Relaxed structures from a DFT study of vanadium (V, which isn't a vacancy) on Nb's site in LiNbO3 (R3c)

They can include metastable forms and reference structures, such as a clean host or a free molecule. Learned potentials proposed many of the starting structures, and made any amorphous part.

A periodic cell (Li38Nb37O114V, charge -2, atomic moments summing to 1.9 μB), relaxed in r2SCAN:
190
Lattice="7.7065 10.3818 4.6279 12.8441 -1.4831 -4.6279 -5.1376 11.8649 -4.6279" pbc="T T T"
Li 7.713 10.386 -9.172
O 8.352 8.95 -7.631
O 6.158 10.538 -7.638
O 8.642 11.693 -7.63
Li 5.213 8.921 -6.912
Li 10.223 8.95 -6.909
Li 7.7 13.291 -6.91
V 7.717 10.407 -6.309
Nb 10.277 5.932 -6.243
Nb 2.571 10.381 -6.239
Nb 10.283 14.829 -6.242
O 12.165 3.019 -5.375
O 9.28 4.558 -5.377
O 6.804 5.755 -5.376
O 11.953 5.754 -5.375
O 4.434 7.452 -5.361
O 1.568 9.018 -5.376
O 11.869 9.017 -5.37
O -0.897 10.204 -5.375
O 1.878 11.932 -5.377
O 12.166 11.915 -5.377
O 4.154 13.48 -5.378
O 6.813 14.668 -5.371
O 11.968 14.66 -5.372
O 9.598 16.378 -5.376
O 11.856 17.924 -5.372
O 9.595 7.438 -5.339
O 6.666 9.035 -5.31
O 9.376 10.145 -5.346
O 4.212 10.217 -5.332
O 7.062 11.935 -5.33
O 9.314 13.487 -5.341
Li 7.703 7.454 -4.664
Li 10.248 11.834 -4.679
Li 5.175 11.85 -4.663
Li 10.284 2.967 -4.621
Li 2.585 7.437 -4.608
Li 12.82 7.425 -4.613
Li -0.003 11.863 -4.622
Li 7.715 16.289 -4.616
Li 12.846 16.321 -4.617
Nb 12.891 4.458 -3.953
Nb 5.267 8.899 -3.993
Nb 10.215 8.989 -3.981
Nb 7.658 13.249 -3.984
Nb 10.292 -0.019 -3.903
Nb 7.707 4.46 -3.937
Nb -0.013 8.864 -3.946
Nb 2.582 13.346 -3.937
Nb 12.837 13.34 -3.934
Nb -2.583 13.355 -3.903
Nb 10.254 17.822 -3.946
Nb 15.422 17.819 -3.899
O 5.832 1.543 -3.054
O 10.961 1.549 -3.057
O 3.567 3.078 -3.056
O 8.698 3.093 -3.065
O 13.853 3.082 -3.059
O 6.032 4.274 -3.061
O 11.192 4.272 -3.069
O 13.54 5.997 -3.058
O 0.982 7.523 -3.059
O 11.294 7.569 -3.067
O -1.692 8.719 -3.061
O 3.459 8.672 -3.059
O 0.679 10.421 -3.066
O 16.104 10.448 -3.051
O -1.561 11.984 -3.06
O 13.837 11.984 -3.056
O 0.903 13.172 -3.064
O -1.862 14.906 -3.054
O 3.256 14.891 -3.06
O 8.349 14.895 -3.065
O 13.526 14.881 -3.061
O 11.256 16.447 -3.066
O 16.404 16.424 -3.055
O 8.592 17.627 -3.06
O 13.726 17.612 -3.056
O 10.964 19.348 -3.057
O 8.596 -0.177 -3.05
O 3.26 5.957 -3.033
O 8.4 5.984 -3.045
O 6.135 7.501 -3.015
O 8.599 8.718 -3.018
O 13.754 8.747 -3.037
O 5.811 10.44 -3.012
O 10.977 10.462 -3.036
O 3.552 11.985 -3.044
O 8.705 11.983 -3.027
O 6.004 13.176 -3.029
O 11.171 13.18 -3.044
O 16.301 13.176 -3.049
O 0.992 16.427 -3.049
O 6.104 16.441 -3.041
O 3.455 17.623 -3.05
Li 10.296 5.961 -2.352
Li 2.59 10.351 -2.352
Li 7.716 1.488 -2.316
Li 0.022 5.932 -2.306
Li 5.144 5.925 -2.299
Li 15.406 5.948 -2.306
Li 7.704 10.381 -2.315
Li 12.845 10.392 -2.304
Li 0.009 14.824 -2.314
Li 5.131 14.826 -2.305
Li 10.241 14.83 -2.349
Li 15.405 14.832 -2.314
Li 7.699 19.267 -2.306
Nb 2.618 7.477 -1.654
Nb 0.004 2.962 -1.612
Nb 5.142 2.962 -1.613
Nb 10.291 2.985 -1.632
Nb 7.703 7.412 -1.61
Nb 12.788 7.427 -1.648
Nb 17.988 7.418 -1.612
Nb 0.008 11.848 -1.631
Nb 5.139 11.865 -1.613
Nb 10.278 11.865 -1.613
Nb 15.423 11.866 -1.609
Nb 2.564 16.319 -1.609
Nb 7.726 16.257 -1.649
Nb 12.824 16.315 -1.626
Nb 5.133 20.768 -1.609
O 1.576 6.079 -0.756
O 14.499 7.234 -0.753
O 7.038 17.839 -0.755
O 1.883 0.058 -0.724
O 4.161 1.601 -0.749
O 1.686 2.787 -0.737
O 6.823 2.798 -0.745
O 4.463 4.512 -0.738
O 9.588 4.516 -0.746
O 6.73 6.04 -0.718
O 11.847 6.049 -0.737
O 4.258 7.239 -0.722
O 9.386 7.243 -0.734
O 1.882 8.969 -0.73
O 7.023 8.953 -0.721
O 12.154 8.967 -0.727
O 17.306 8.961 -0.73
O 4.149 10.501 -0.73
O 9.288 10.502 -0.724
O 14.419 10.505 -0.736
O 19.568 10.499 -0.727
O 1.686 11.692 -0.743
O 6.814 11.692 -0.721
O 11.957 11.699 -0.729
O 17.093 11.693 -0.742
O 4.441 13.404 -0.726
O 9.584 13.402 -0.738
O 14.722 13.405 -0.743
O 1.583 14.943 -0.741
O 6.71 14.941 -0.727
O 11.848 14.938 -0.747
O 4.247 16.133 -0.736
O 9.391 16.132 -0.738
O 1.878 17.851 -0.743
O 4.138 19.405 -0.73
O 1.678 20.591 -0.724
Li 7.712 4.444 0.009
Li 2.579 4.472 -0.016
Li 5.14 8.903 0.006
Li 10.273 8.899 0.005
Li 15.401 8.899 -0.007
Li 2.566 13.349 0.006
Li 7.709 13.347 0.006
Li 12.849 13.351 0.005
Li 5.145 17.785 -0.01
Nb 5.143 5.934 0.705
Nb 10.27 5.934 0.697
Nb 2.57 10.389 0.698
Nb 7.708 10.382 0.703
Nb 12.842 10.383 0.703
Nb 5.138 14.826 0.702
Nb 10.28 14.827 0.697
O 3.469 5.775 1.575
O 5.834 7.476 1.585
O 10.952 7.478 1.576
O 3.57 9.027 1.577
O 8.693 9.015 1.583
O 13.823 9.017 1.571
O 6.032 10.213 1.583
O 11.162 10.213 1.584
O 8.402 11.917 1.583
O 6.128 13.459 1.583
O 8.599 14.641 1.571
O 5.832 16.36 1.572
Li 7.709 7.409 2.335
Li 5.135 11.869 2.333
Li 10.286 11.87 2.333

A periodic cell (Li38Nb37O114V, charge -4, atomic moments summing to 3.7 μB), relaxed in r2SCAN:
190
Lattice="7.7065 10.3818 4.6279 12.8441 -1.4831 -4.6279 -5.1376 11.8649 -4.6279" pbc="T T T"
Li 7.714 10.383 -9.191
O 8.372 8.916 -7.65
O 8.655 11.667 -7.652
O 6.127 10.538 -7.645
Li 5.212 8.914 -6.934
Li 10.23 8.937 -6.944
Li 7.694 13.263 -6.933
V 7.717 10.376 -6.396
Nb 10.277 5.926 -6.269
Nb 2.58 10.394 -6.261
Nb 10.295 14.835 -6.271
O 12.171 3.01 -5.385
O 9.279 4.547 -5.389
O 11.955 5.741 -5.393
O 6.808 5.757 -5.394
O 9.596 7.423 -5.35
O 4.434 7.455 -5.381
O 1.575 9.018 -5.397
O 11.895 9.002 -5.375
O -0.894 10.2 -5.392
O 1.872 11.934 -5.386
O 12.169 11.904 -5.395
O 4.159 13.473 -5.388
O 9.329 13.492 -5.352
O 6.82 14.687 -5.376
O 11.98 14.655 -5.387
O 9.605 16.371 -5.394
O 11.856 17.93 -5.387
O 6.666 9.029 -5.323
O 9.401 10.144 -5.326
O 4.213 10.222 -5.341
O 7.072 11.962 -5.327
Li 7.706 7.454 -4.691
Li 10.255 11.841 -4.699
Li 5.189 11.851 -4.694
Li 10.302 2.951 -4.649
Li 2.591 7.438 -4.625
Li 12.825 7.402 -4.62
Li 0.004 11.852 -4.636
Li 7.736 16.288 -4.62
Li 12.84 16.333 -4.64
Nb 7.712 4.448 -3.961
Nb 12.892 4.431 -3.985
Nb -0.006 8.849 -3.979
Nb 5.276 8.894 -4.022
Nb 10.22 9.001 -4.037
Nb 7.657 13.232 -4.027
Nb 2.592 13.344 -3.958
Nb 12.848 13.342 -3.959
Nb 10.268 17.84 -3.983
Nb 10.288 -0.032 -3.934
Nb -2.573 13.349 -3.93
Nb 15.435 17.805 -3.931
O 8.571 -0.177 -3.06
O 5.846 1.534 -3.067
O 10.952 1.548 -3.057
O 3.568 3.068 -3.068
O 8.694 3.083 -3.077
O 13.854 3.063 -3.073
O 6.026 4.265 -3.085
O 11.193 4.273 -3.076
O 13.546 5.976 -3.077
O 0.983 7.514 -3.075
O 11.316 7.543 -3.068
O -1.685 8.711 -3.078
O 3.456 8.672 -3.074
O 13.762 8.74 -3.055
O 0.683 10.414 -3.087
O 16.108 10.44 -3.071
O -1.557 11.968 -3.072
O 3.549 11.978 -3.058
O 13.835 11.973 -3.08
O 0.908 13.169 -3.081
O 11.184 13.189 -3.063
O 16.299 13.173 -3.073
O -1.85 14.895 -3.066
O 3.268 14.885 -3.074
O 8.365 14.92 -3.071
O 13.541 14.877 -3.078
O 1.002 16.404 -3.063
O 11.267 16.449 -3.088
O 16.418 16.4 -3.071
O 3.455 17.617 -3.063
O 8.606 17.629 -3.078
O 13.733 17.612 -3.072
O 10.976 19.348 -3.062
O 3.27 5.955 -3.05
O 8.403 5.952 -3.046
O 6.136 7.493 -3.033
O 8.606 8.707 -3.024
O 5.818 10.439 -3.027
O 10.98 10.455 -3.013
O 8.716 11.998 -3.024
O 6.007 13.181 -3.034
O 6.103 16.436 -3.048
Li 10.301 5.954 -2.371
Li 2.596 10.344 -2.369
Li 10.249 14.833 -2.369
Li 7.725 1.48 -2.344
Li 0.026 5.921 -2.314
Li 5.157 5.916 -2.314
Li 15.417 5.937 -2.325
Li 7.719 10.377 -2.349
Li 12.849 10.37 -2.322
Li 0.015 14.814 -2.332
Li 5.141 14.822 -2.319
Li 15.414 14.827 -2.329
Li 7.711 19.254 -2.323
Nb 10.307 2.979 -1.657
Nb 7.727 7.421 -1.661
Nb 12.771 7.409 -1.685
Nb 2.632 7.468 -1.681
Nb 0.016 11.836 -1.656
Nb 7.75 16.238 -1.683
Nb 12.828 16.318 -1.654
Nb 0.03 2.932 -1.647
Nb 5.148 2.956 -1.633
Nb 18.009 7.438 -1.645
Nb 5.152 11.866 -1.639
Nb 10.301 11.857 -1.642
Nb 15.419 11.863 -1.636
Nb 2.573 16.311 -1.63
Nb 5.136 20.759 -1.637
O 4.178 1.585 -0.765
O 6.828 2.803 -0.756
O 4.456 4.495 -0.756
O 9.585 4.506 -0.755
O 1.584 6.072 -0.771
O 14.508 7.224 -0.773
O 1.886 8.963 -0.75
O 14.426 10.492 -0.756
O 1.696 11.69 -0.767
O 17.082 11.705 -0.759
O 14.71 13.398 -0.767
O 1.593 14.928 -0.761
O 11.863 14.939 -0.762
O 4.255 16.132 -0.756
O 1.873 17.835 -0.761
O 7.047 17.84 -0.776
O 1.888 0.044 -0.741
O 1.705 2.781 -0.745
O 6.705 6.036 -0.729
O 11.857 6.033 -0.739
O 4.257 7.236 -0.73
O 9.394 7.232 -0.745
O 7.012 8.941 -0.705
O 12.165 8.958 -0.742
O 17.291 8.962 -0.73
O 4.156 10.499 -0.746
O 9.303 10.523 -0.712
O 19.566 10.512 -0.707
O 6.818 11.69 -0.735
O 11.976 11.705 -0.734
O 4.441 13.403 -0.744
O 9.599 13.412 -0.744
O 6.721 14.939 -0.736
O 9.406 16.141 -0.745
O 4.146 19.388 -0.749
O 1.688 20.59 -0.74
Li 2.591 4.469 -0.025
Li 7.714 4.452 -0.022
Li 5.141 8.899 -0.004
Li 10.284 8.889 -0.017
Li 15.397 8.895 -0.035
Li 2.576 13.339 -0.015
Li 7.726 13.331 -0.012
Li 12.854 13.35 -0.006
Li 5.162 17.777 -0.03
Nb 7.704 10.338 0.648
Nb 5.181 5.927 0.677
Nb 10.273 5.921 0.673
Nb 2.576 10.376 0.673
Nb 12.848 10.378 0.681
Nb 5.145 14.816 0.681
Nb 10.283 14.814 0.67
O 3.478 5.757 1.548
O 5.839 7.459 1.589
O 10.962 7.465 1.56
O 3.569 9.016 1.557
O 8.714 8.999 1.563
O 13.82 9.006 1.558
O 6.014 10.21 1.591
O 11.172 10.209 1.568
O 8.367 11.907 1.615
O 6.122 13.456 1.575
O 8.607 14.648 1.565
O 5.839 16.348 1.559
Li 7.718 7.403 2.313
Li 5.131 11.865 2.312
Li 10.277 11.858 2.309

A periodic cell (Li38Nb37O114V, charge -3, atomic moments summing to 2.8 μB), relaxed in r2SCAN with forces of up to 0.14 eV/Å left:
190
Lattice="7.7065 10.3818 4.6279 12.8441 -1.4831 -4.6279 -5.1376 11.8649 -4.6279" pbc="T T T"
Li 7.708 10.382 -9.178
O 8.36 8.92 -7.64
O 6.122 10.547 -7.639
O 8.647 11.673 -7.642
Li 5.209 8.921 -6.924
Li 10.22 8.949 -6.913
Li 7.697 13.27 -6.915
V 7.711 10.381 -6.384
Nb 10.272 5.928 -6.252
Nb 2.573 10.388 -6.251
Nb 10.285 14.827 -6.252
O 12.166 3.013 -5.382
O 9.28 4.55 -5.383
O 11.956 5.746 -5.385
O 6.801 5.758 -5.383
O 4.43 7.454 -5.37
O 1.571 9.02 -5.385
O 11.886 9.004 -5.369
O -0.899 10.206 -5.382
O 1.874 11.936 -5.384
O 12.166 11.907 -5.384
O 4.158 13.478 -5.383
O 6.815 14.689 -5.368
O 11.973 14.658 -5.383
O 9.6 16.377 -5.385
O 11.861 17.924 -5.382
O 9.599 7.429 -5.338
O 6.663 9.039 -5.312
O 9.399 10.143 -5.315
O 4.208 10.221 -5.337
O 7.069 11.965 -5.316
O 9.32 13.493 -5.34
Li 7.708 7.461 -4.667
Li 5.185 11.847 -4.674
Li 10.243 11.837 -4.677
Li 10.286 2.966 -4.624
Li 2.585 7.438 -4.613
Li 12.821 7.414 -4.613
Li -0.001 11.858 -4.625
Li 7.723 16.292 -4.613
Li 12.842 16.322 -4.625
Nb 12.897 4.46 -3.964
Nb -0.013 8.848 -3.964
Nb 5.274 8.896 -4.016
Nb 10.214 9.013 -4.013
Nb 7.642 13.232 -4.013
Nb 10.242 17.833 -3.964
Nb 10.282 -0.019 -3.918
Nb 7.71 4.459 -3.946
Nb 2.583 13.341 -3.945
Nb 12.837 13.34 -3.947
Nb -2.581 13.353 -3.92
Nb 15.429 17.806 -3.919
O 8.572 -0.176 -3.062
O 5.836 1.544 -3.06
O 10.962 1.555 -3.062
O 3.571 3.078 -3.06
O 8.694 3.092 -3.071
O 13.851 3.077 -3.064
O 6.031 4.274 -3.069
O 11.195 4.274 -3.078
O 8.403 5.976 -3.05
O 13.551 5.989 -3.064
O 0.984 7.517 -3.064
O 11.319 7.551 -3.059
O -1.687 8.714 -3.065
O 3.452 8.669 -3.057
O 0.678 10.415 -3.078
O 16.103 10.446 -3.058
O -1.56 11.977 -3.064
O 13.835 11.981 -3.068
O 0.903 13.172 -3.072
O 11.176 13.183 -3.051
O 16.298 13.174 -3.06
O -1.863 14.911 -3.063
O 3.259 14.886 -3.068
O 8.356 14.923 -3.058
O 13.528 14.877 -3.069
O 0.993 16.42 -3.061
O 16.419 16.404 -3.064
O 11.253 16.454 -3.078
O 3.454 17.616 -3.058
O 8.59 17.637 -3.065
O 13.725 17.609 -3.065
O 10.965 19.35 -3.064
O 3.266 5.956 -3.039
O 6.138 7.497 -3.019
O 8.604 8.703 -3.018
O 13.762 8.745 -3.039
O 5.807 10.443 -3.016
O 10.993 10.462 -3.018
O 3.546 11.982 -3.048
O 8.713 11.994 -3.018
O 5.997 13.182 -3.02
O 6.098 16.44 -3.038
Li 10.3 5.961 -2.357
Li 2.588 10.346 -2.356
Li 10.243 14.834 -2.355
Li 7.717 1.488 -2.323
Li 0.022 5.929 -2.31
Li 5.149 5.925 -2.305
Li 15.409 5.949 -2.31
Li 7.709 10.38 -2.341
Li 12.849 10.39 -2.304
Li 0.006 14.821 -2.323
Li 5.132 14.824 -2.304
Li 15.408 14.83 -2.324
Li 7.699 19.265 -2.31
Nb 12.766 7.426 -1.666
Nb 2.623 7.48 -1.665
Nb 7.74 16.237 -1.667
Nb 0.004 2.959 -1.622
Nb 5.145 2.96 -1.623
Nb 10.299 2.982 -1.642
Nb 7.704 7.416 -1.625
Nb 17.99 7.416 -1.621
Nb 0.009 11.838 -1.644
Nb 5.145 11.867 -1.625
Nb 10.28 11.859 -1.625
Nb 15.418 11.869 -1.622
Nb 2.565 16.313 -1.622
Nb 12.824 16.322 -1.644
Nb 5.136 20.765 -1.621
O 4.17 1.597 -0.758
O 6.826 2.8 -0.754
O 9.587 4.513 -0.755
O 1.579 6.072 -0.763
O 14.504 7.227 -0.763
O 1.689 11.689 -0.754
O 17.084 11.708 -0.755
O 14.716 13.407 -0.754
O 1.584 14.936 -0.754
O 11.851 14.943 -0.755
O 1.869 17.837 -0.757
O 7.044 17.843 -0.762
O 1.882 0.052 -0.735
O 1.686 2.782 -0.744
O 4.463 4.51 -0.746
O 6.727 6.038 -0.727
O 11.851 6.041 -0.733
O 4.261 7.237 -0.727
O 9.384 7.236 -0.736
O 1.88 8.964 -0.732
O 7.022 8.955 -0.727
O 12.155 8.966 -0.727
O 17.303 8.963 -0.744
O 4.148 10.501 -0.736
O 9.289 10.499 -0.726
O 14.416 10.505 -0.746
O 19.566 10.499 -0.735
O 6.818 11.691 -0.726
O 11.961 11.704 -0.727
O 4.439 13.402 -0.727
O 9.594 13.405 -0.738
O 6.711 14.938 -0.727
O 4.247 16.127 -0.744
O 9.396 16.138 -0.732
O 4.14 19.397 -0.745
O 1.678 20.59 -0.735
Li 7.714 4.445 -0.003
Li 2.581 4.468 -0.02
Li 5.139 8.904 -0.004
Li 10.273 8.894 -0.004
Li 15.395 8.896 -0.019
Li 2.567 13.345 -0.004
Li 7.716 13.346 -0.003
Li 12.847 13.355 -0.003
Li 5.153 17.777 -0.018
Nb 5.149 5.932 0.693
Nb 10.272 5.928 0.685
Nb 2.572 10.387 0.685
Nb 7.71 10.38 0.695
Nb 12.841 10.386 0.693
Nb 5.138 14.821 0.692
Nb 10.284 14.826 0.685
O 3.474 5.775 1.564
O 5.838 7.474 1.576
O 10.952 7.477 1.566
O 3.574 9.024 1.565
O 8.691 9.011 1.574
O 13.815 9.016 1.565
O 6.032 10.215 1.575
O 11.162 10.214 1.576
O 8.405 11.915 1.575
O 6.129 13.453 1.576
O 8.602 14.64 1.565
O 5.838 16.349 1.567
Li 7.709 7.404 2.324
Li 5.132 11.869 2.326
Li 10.288 11.87 2.324

A periodic cell (Li38Nb37O114V, charge -1, atomic moments summing to 0.9 μB), relaxed in r2SCAN with forces of up to 0.15 eV/Å left:
190
Lattice="7.7065 10.3818 4.6279 12.8441 -1.4831 -4.6279 -5.1376 11.8649 -4.6279" pbc="T T T"
Li 7.707 10.383 -9.134
O 8.337 8.944 -7.603
O 6.178 10.547 -7.618
O 8.613 11.661 -7.617
Li 5.225 8.928 -6.905
Li 10.231 8.909 -6.933
Li 7.703 13.288 -6.9
Nb 10.276 5.929 -6.242
Nb 2.57 10.384 -6.234
V 7.765 10.397 -6.228
Nb 10.278 14.832 -6.232
O 12.166 3.027 -5.363
O 9.286 4.568 -5.363
O 6.816 5.761 -5.364
O 11.954 5.759 -5.362
O 4.463 7.473 -5.363
O 9.592 7.473 -5.364
O 1.57 9.016 -5.37
O 11.823 9.031 -5.367
O -0.897 10.203 -5.364
O 9.274 10.198 -5.38
O 1.873 11.927 -5.366
O 12.152 11.918 -5.367
O 4.148 13.469 -5.364
O 6.809 14.655 -5.36
O 11.959 14.659 -5.363
O 9.598 16.383 -5.366
O 11.856 17.92 -5.36
O 6.679 9.112 -5.35
O 4.213 10.229 -5.328
O 7.067 11.909 -5.332
O 9.307 13.481 -5.343
Li 7.698 7.475 -4.671
Li 10.28 2.964 -4.616
Li 2.584 7.424 -4.618
Li 12.842 7.424 -4.625
Li -0.009 11.866 -4.617
Li 5.181 11.851 -4.648
Li 10.254 11.864 -4.63
Li 7.715 16.298 -4.612
Li 12.851 16.315 -4.615
Nb 5.218 8.92 -3.965
Nb 7.67 13.272 -3.971
Nb 10.307 -0.024 -3.887
Nb 12.862 4.449 -3.928
Nb 7.707 4.458 -3.924
Nb -0.003 8.883 -3.935
Nb 10.266 8.886 -3.926
Nb -2.603 13.349 -3.897
Nb 2.575 13.342 -3.925
Nb 12.843 13.343 -3.923
Nb 10.285 17.801 -3.913
Nb 15.42 17.822 -3.893
O 8.699 3.09 -3.051
O 11.178 4.276 -3.051
O 0.995 7.532 -3.051
O 6.149 7.529 -3.051
O -1.683 8.721 -3.053
O 3.489 8.704 -3.06
O 10.951 10.438 -3.066
O 0.891 13.168 -3.05
O 3.251 14.887 -3.05
O 8.356 14.867 -3.057
O 8.604 17.618 -3.051
O 13.725 17.606 -3.055
O 8.603 -0.183 -3.042
O 5.822 1.539 -3.048
O 10.962 1.551 -3.046
O 3.563 3.083 -3.047
O 13.835 3.083 -3.042
O 6.032 4.272 -3.049
O 3.263 5.98 -3.046
O 8.401 5.99 -3.042
O 13.531 5.996 -3.044
O 11.261 7.538 -3.044
O 8.595 8.724 -3.044
O 13.73 8.719 -3.049
O 0.679 10.428 -3.05
O 5.82 10.443 -3.003
O 16.095 10.438 -3.041
O -1.582 11.985 -3.049
O 3.552 11.986 -3.033
O 8.707 11.978 -3.035
O 13.838 11.982 -3.048
O 6.011 13.165 -3.035
O 11.168 13.164 -3.046
O 16.304 13.169 -3.042
O -1.884 14.896 -3.046
O 13.531 14.88 -3.046
O 0.993 16.434 -3.048
O 6.12 16.435 -3.046
O 11.262 16.424 -3.047
O 16.408 16.429 -3.047
O 3.46 17.618 -3.045
O 10.979 19.336 -3.035
Li 7.71 1.483 -2.309
Li 0.011 5.933 -2.304
Li 5.147 5.936 -2.306
Li 10.282 5.929 -2.303
Li 15.418 5.936 -2.301
Li 2.579 10.363 -2.321
Li 7.71 10.382 -2.315
Li 12.84 10.382 -2.31
Li -0.001 14.831 -2.308
Li 5.134 14.827 -2.301
Li 10.251 14.82 -2.322
Li 15.413 14.831 -2.305
Li 7.704 19.272 -2.306
Nb -0.003 2.962 -1.603
Nb 5.133 2.96 -1.602
Nb 10.279 2.968 -1.614
Nb 2.599 7.445 -1.635
Nb 7.706 7.415 -1.612
Nb 12.853 7.414 -1.602
Nb 17.993 7.416 -1.599
Nb -0.004 11.865 -1.622
Nb 5.138 11.87 -1.604
Nb 10.27 11.864 -1.613
Nb 15.425 11.865 -1.596
Nb 2.564 16.318 -1.602
Nb 7.717 16.275 -1.633
Nb 12.842 16.317 -1.611
Nb 5.132 20.77 -1.601
O 1.875 0.056 -0.717
O 4.142 1.605 -0.73
O 1.672 2.786 -0.719
O 6.815 2.79 -0.734
O 4.458 4.511 -0.734
O 9.592 4.512 -0.737
O 1.587 6.073 -0.74
O 6.722 6.051 -0.73
O 11.86 6.052 -0.73
O 4.259 7.242 -0.729
O 9.388 7.237 -0.735
O 14.528 7.249 -0.726
O 1.889 8.962 -0.734
O 7.027 8.955 -0.725
O 12.155 8.956 -0.736
O 17.313 8.956 -0.714
O 4.139 10.508 -0.722
O 9.285 10.499 -0.725
O 14.419 10.5 -0.732
O 19.566 10.499 -0.716
O 1.666 11.683 -0.73
O 6.811 11.691 -0.715
O 11.953 11.68 -0.739
O 17.091 11.685 -0.725
O 4.446 13.409 -0.72
O 9.59 13.398 -0.73
O 14.73 13.408 -0.733
O 1.574 14.944 -0.735
O 6.709 14.942 -0.724
O 11.851 14.945 -0.737
O 4.245 16.134 -0.729
O 9.388 16.13 -0.733
O 7.032 17.837 -0.744
O 1.884 17.851 -0.734
O 4.141 19.409 -0.716
O 1.681 20.593 -0.714
Li 7.71 4.446 0.01
Li 2.573 4.458 0.005
Li 5.14 8.905 0.013
Li 10.274 8.896 0.014
Li 15.423 8.909 0.017
Li 2.564 13.345 0.014
Li 7.708 13.347 0.016
Li 12.845 13.345 0.007
Li 5.141 17.794 0.003
Nb 5.14 5.936 0.706
Nb 10.274 5.932 0.706
Nb 2.57 10.382 0.706
Nb 7.708 10.381 0.708
Nb 12.842 10.382 0.705
Nb 5.137 14.827 0.707
Nb 10.279 14.832 0.703
O 3.463 5.762 1.577
O 5.829 7.476 1.589
O 10.954 7.475 1.585
O 3.563 9.024 1.591
O 8.696 9.015 1.588
O 13.831 9.014 1.573
O 6.031 10.205 1.588
O 11.163 10.205 1.585
O 8.395 11.919 1.589
O 6.129 13.464 1.592
O 8.603 14.646 1.585
O 5.827 16.369 1.583
Li 7.71 7.411 2.338
Li 5.135 11.864 2.341
Li 10.278 11.867 2.336
